DFT results

At the a study of an altermagnet's splitting in HSE06 (with r²SCAN+rVV10's k-mesh correction) level, VCl2 (space group Pnnm, No. 58) (remark: from a coarse k-mesh) shows a mean altermagnetic splitting in HSE06 of 0.008 eV.
At the r²SCAN+rVV10 level, NaHfVSe4 (space group Cm) shows a magnetic moment of 0.0 μB per atom.
At the hybrid DFT (HSE06) level, LaOS (space group Cmce, No. 64) shows a calculated band gap of 2.4 eV. Measurements on it find an optical gap of 2.56 eV (the onset of absorption within the sulphur pairs, at an unstated temperature, by diffuse reflectance, on a powder).
At the DFT (r2SCAN) level, PdCuSr2O4 (space group P2_1/m, No. 11) shows a volume of 15 Å³ per atom.
According to DFT (PBE), SnTi2 (space group P6_3/mmc, No. 194) has a shear modulus of 58.6 GPa and a Young's modulus of 150 GPa.
According to DFT (r2SCAN), NbEuO2N (space group Pmc2_1, No. 26) has a largest atomic moment of 6.58 μB, a magnetisation of 0.00 T, a size of the spin polarisation at Fermi level of 0.0 % and a lead of parallel spins over the best other order of -8 meV per magnetic atom.
According to DFT (r2SCAN), spinel MnCr2S4 (space group Fd-3m) has a formation energy of -1.1 eV per atom.
At the DFT (PBE) level, SiC (space group R3m, No. 160) shows a volume of 11 Å³ per atom. In experiments on SiC (P3m1), the volume is 10.35 Å³/atom (diffraction).
At the DFT (r2SCAN) level, Ga2Au5Nb (space group Pbam, No. 55) shows a shear modulus of 33 GPa and a Young's modulus of 90 GPa.
At the an optimally tuned hybrid (PBE-based) level, Li2SiF6 (space group P-31m, No. 162) shows a calculated excess of the least direct gap over the band gap, by the optimally tuned hybrid of 0.05 eV, a tuned share of exact exchange at short range of 47.2 % and a spread of the Wannier function that it's tuned on of 0.53 Å².
At the DFT (PBE) level, BaLiPO4 (space group P6_3, No. 173) shows a formation energy of -2.7 eV per atom.
At the diffusion Monte Carlo on cohesion (with LDA's fixed nodes) level, MgNaI3 (space group C2/m, No. 12) shows a cohesive energy by diffusion Monte Carlo of 2.64 eV per atom.
According to DFT (PBE), TiCu2Rb2S4 (space group P4_2/mcm, No. 132) has a volume of 24 Å³ per atom. Experiment gives it a volume of 22.95 Å³/atom (153 K, diffraction).
According to DFT (r2SCAN), HfAg (space group P4/nmm) (no spin) has a formation energy of -0.1 eV per atom.
At the DFT (r2SCAN) level, AlCd2SbO6 (space group P2_1/c, No. 14) shows a formation energy of -1.9 eV per atom.
According to DFT (r2SCAN), Y4AsP2 (space group I4/mmm, No. 139) has a magnetic moment of 0.0 μB per atom.
According to DFT (r2SCAN), ThCr2Si2-type Cu2BaS2 has a magnetic moment of 0.0 μB per atom.
According to hybrid DFT (HSE06), AlRbH2 (space group Pnma, No. 62) has a calculated band gap of 1.6 eV.
At the DFT (r2SCAN) level, InZrRh2 (space group Fm-3m, No. 225) shows a density of 10.10 g/cm³, an energy above competing phases of -109 meV/atom, a cohesive energy of 5.57 eV/atom and a states at Fermi level of 0.72 per eV per atom.
According to r²SCAN+D4, LuOCl (space group R-3m) has an exfoliation energy of 10.0 meV/Å².
At the DFT (r2SCAN) level, InCuPdZr (space group F-43m, No. 216) shows a density of 9.12 g/cm³, a cohesive energy of 4.55 eV/atom and a states at Fermi level of 0.37 per eV per atom.
At the DFT (r2SCAN) level, CsPt3Tl (space group P-3m1) shows a density of 8.42 g/cm³, a cohesive energy of 3.98 eV/atom and a states at Fermi level of 0.91 per eV per atom.
According to r²SCAN+rVV10, WTi2Li2OF14 (space group I4_1/a, No. 88) (remark: with a line 91% as strong at 629 cm⁻¹) has a strongest Raman line above 50 cm⁻¹ of 995 cm⁻¹.
According to hybrid DFT (HSE06), W2LuLiO8 (space group P2/c, No. 13) has a calculated least direct gap of 5.32 eV, a density of 7.81 g/cm³ and an energy above competing phases of 26 meV/atom.
At the r²SCAN+rVV10 level, MnNiBe2P (space group P4/nmm) shows a magnetic moment of 0.0 μB per atom.
According to DFT (r2SCAN), VMnOs4Ge2 (space group P4/mmm) has a magnetic moment of 0.5 μB per atom.
According to r²SCAN+D4, H4P3O2Cl7 (space group P1, No. 1) has a density of 1.73 g/cm³ and an energy above competing phases of 91 meV/atom.
According to DFT (r2SCAN), Al4Pt4Ce (space group I4/m, No. 87) has a volume of 19 Å³ per atom.
According to DFT (r2SCAN), PaLuSr2O6 (space group P2_1/c, No. 14) has a density of 7.51 g/cm³, an energy above competing phases of 64 meV/atom and a cohesive energy of 6.72 eV/atom.
According to DFT (r2SCAN), Fe2ZrSb (space group Fm-3m) has a magnetic moment of 0.0 μB per atom.
At the the filling of voids (a learned potential's choice of filling) level, Ti2LiO4 (space group R-3m, No. 166) (element: Li) shows a Li atoms taken up per formula unit of 1.
According to r²SCAN+rVV10, PbSe (space group Pm-3m) has a shear modulus of 17 GPa and a Young's modulus of 46 GPa. Measurements on PbSe (Fm-3m) find a shear modulus of 26.2 GPa (isotropic average of measured elastic constants) and a Young's modulus of 64.3 GPa (polycrystal, resonant ultrasound spectroscopy).